DFT results

compound  symmetry  system  theory  remark  result  lab value
SZO  Imma, no. 74  -  GGA-PBE  -  computed widest gap near the Fermi level 3.582 eV; computed gap between filled and empty levels 3.582 eV  -
Ge2SiN4  I-42d, no. 122  Ga replacing Ge, 1 in 8  HSE06 hybrid DFT  -  computed widest gap near the Fermi level 3.585 eV; computed gap between filled and empty levels 0.000 eV; net spin moment of the cell 1 μB; largest spin moment on one atom 0.153 μB  -
NaAg2SbS4  I-42m  neutral Na vacancy, 32-atom cell  GGA-PBE  doubtful  computed widest gap near the Fermi level 0.736 eV  -
ordered PbS0.5Se0.5  Pmm2, no. 25  neutral S antisite on the Se site, 32-atom cell  HSE06@PBE  -  computed widest gap near the Fermi level 0.597 eV; computed gap between filled and empty levels 0.597 eV  undoped PbS0.5Se0.5 (alloy, Fm-3m): band gap = 0.33 eV (300 K)
ordered Ga0.75Al0.25N  Pm, no. 6  In replacing Ga (site 2 of 3), 1 in 12  GGA-PBE  -  computed widest gap near the Fermi level 2.205 eV; computed gap between filled and empty levels 2.205 eV  Ga0.75Al0.25N (alloy, P63mc): band gap = 3.95 eV (film, 106 nm, 300 K, spectroscopic ellipsometry)
3C-silicon carbide  -  N replacing C, 12.5% N  TPSS  -  computed widest gap near the Fermi level 0.970 eV; computed gap between filled and empty levels 0.000 eV  undoped SiC (3C, F-43m): band gap = 2.2 eV (bulk)
Ba3ZrTi2O9  Amm2, no. 38  -  r2SCAN meta-GGA  -  computed widest gap near the Fermi level 3.024 eV; computed gap between filled and empty levels 3.024 eV  -
PbGe3SeSTe2  Pm, no. 6  -  GGA-PBE  -  computed widest gap near the Fermi level 0.449 eV; computed gap between filled and empty levels 0.449 eV  -